Within PBEsol, NaLiGe2Cl6 in R3 is found to have a static k value of 9. RbCuAg2Se2 in #12 was studied in r2SCAN+D3(BJ)-ATM, where its static k value equals 7. Cs2SrCdSb2 in #115 was studied in PBEsol (remark: doubtful), where its static k value equals 15. Mg2SnSiN4 in #82 ((001) plane strained biaxially by -1.5%) was studied in PBEsol, where its static k value equals 9. Pb4SbBr5 in #12 was studied in PBEsol (remark: doubtful), where its static k value equals 36. Within PBEsol, rutile GeO2 in #136 is found to have a static k value of 14. In experiments on it, the static permittivity is 14.5 (single crystal, in the basal plane, infrared reflectance).